DFT results

Crystal, Space group, Case, lab value, Method, Remark, Result
PdPtSi2, "Pmc21, #26", -, -, LAK, -, density of states within about 0.2 eV of the Fermi level 0.234 states/eV per atom
Sb8Se3Te, P3m1, "-3.6% biaxial strain in the (0001) plane, other dimensions held", -, PBEsol, -, "energy relative to the unstrained cell 28.34 meV/atom; mean in-plane stress, positive in tension -4.857 GPa"
ordered SnS1.25Se0.75, "P3m1, #156", -, "SnS1.25Se0.75 (alloy, P-3m1): optical gap 1.71 eV (300 K, piezoreflectance)", PBEsol0, -, calculated smallest direct gap 2.060 eV
WV3O8, Pmmm, -, -, PBEsol, -, density of states within about 0.4 eV of the Fermi level 0.533 states/eV per atom; spin polarisation near the Fermi level 64.62 %; largest spin moment on one atom 1.456 μB
SnNbPb2O6, "P4/mmm, #123", -, -, MACE-MPA-0 (machine-learned potential), -, volume 14 Å³ per atom
CdIn2Se4, I-42m, -, -, PBE, -, formation energy -0.6 eV per atom
Pb3La, "Pm-3m, #221", at the lattice parameters of LaSn3, -, PBEsol, -, mean distance to the nearest neighbour 3.342 Å; mean distance from the Pb site to its 12 nearest neighbours 3.342 Å
body-centered tetragonal indium metal, -, 8 GPa, In (I4/mmm) at ambient pressure: plasma energy 10.9 eV (unrestricted Drude plus two-Lorentz fit), PBE+D4, -, "density of states within about 0.2 eV of the Fermi level 0.415 states/eV per atom; mean Fermi velocity 15.96 10⁵ m/s; Drude plasma energy (mean over directions) 11.61 eV; Drude plasma energy (in the basal plane) 11.54 eV; Drude plasma energy (along c) 11.76 eV; resistivity times mean free path, ρλ (mean over directions) 6.227 10⁻¹⁶ Ω m²"
ZnTiO3 (zinc metatitanate), "Pna21, #33", -1.5% equibiaxial strain in (001), -, PBE, without LO-TO splitting, highest zone-center phonon frequency 753 cm⁻¹
Ga4CdMgO8, "F-43m, #216", -2% strain applied along the [110] axis, -, MACE-MPA-0 (machine-learned potential), -, volume 11 Å³ per atom
HfIr2, Fd-3m, on the lattice of HfCo2, -, PBEsol, -, calculated band gap 0.0 eV
AlNi2Hf2, "P4/mbm, #127", -0.8% equibiaxial strain in (001), -, PBE, -, strain normal to the (001) plane 1.079 %
MoGeSi, "I4mm, #107", -, -, LDA, doubtful: it includes the strain energy of another functional's geometry, formation energy -0.4 eV per atom
ordered TiS1.5Se0.5, "P3m1, #156", -, -, PBE+rVV10L, doubtful, density of states within about 0.2 eV of the Fermi level 0.270 states/eV per atom
zinc-blende InAs, F-43m, -, "a = 6.058 Å (zincblende, ambient conditions), density 5.7 g/cm³ (zincblende, 298 K)", LDA, -, lattice constant a 6.028 Å; density 5.753 g/cm³; mean distance to the nearest neighbour 2.610 Å; shortest distance from As to its first shell of neighbours 2.610 Å; longest distance from As to its first shell of neighbours 2.610 Å
SnGe, P3m1, -2.4% uniaxial strain along [0001], -, PBEsol, doubtful, energy relative to the unstrained cell 4.896 meV/atom
cubic perovskite MoCaO3, -, 12 GPa, "MoCaO3 (perovskite type, Pnma) at ambient pressure: density 5.171 g/cm³ (X-ray cell volume)", PBE, -, lattice constant a 3.883 Å; density 5.220 g/cm³; mean distance to the nearest neighbour 2.102 Å; shortest distance from Mo to its first shell of neighbours 1.941 Å; longest distance from Mo to its first shell of neighbours 1.941 Å; change in volume -5.491 %
FeTi, "Pm-3m, #221", 2 GPa, -, PBE, -, "mean Fermi velocity 4.274 10⁵ m/s; Drude plasma energy (mean over directions) 3.681 eV; resistivity times mean free path, ρλ (mean over directions) 20.27 10⁻¹⁶ Ω m²"
SnSi2C3, "I-4m2, #119", -2.4% equibiaxial strain in (001), -, HSE06@PBE, -, calculated smallest direct gap 2.680 eV
YLaTe6, "Amm2, #38", "biaxially strained by +2.4% in the (001) plane, cell otherwise fixed", -, PBE, doubtful, density of states within about 0.2 eV of the Fermi level 0.318 states/eV per atom
In2Al2PAs3, Pmm2, -, -, PET-MAD-S 1.6 (machine-learned potential), -, volume 25 Å³ per atom
ordered Ta0.5Nb0.5P, "Imm2, #44", +2% equibiaxial strain in (001), -, PBE, -, calculated band gap 0.0 eV
Sn2Ag2C3, "R3m, #160", -, -, SevenNet-l3i5 (machine-learned potential), -, formation energy 1.1 eV per atom
Al2ScTaO7, Cmmm, -, -, MACE-MPA-0 (machine-learned potential), -, volume 11 Å³ per atom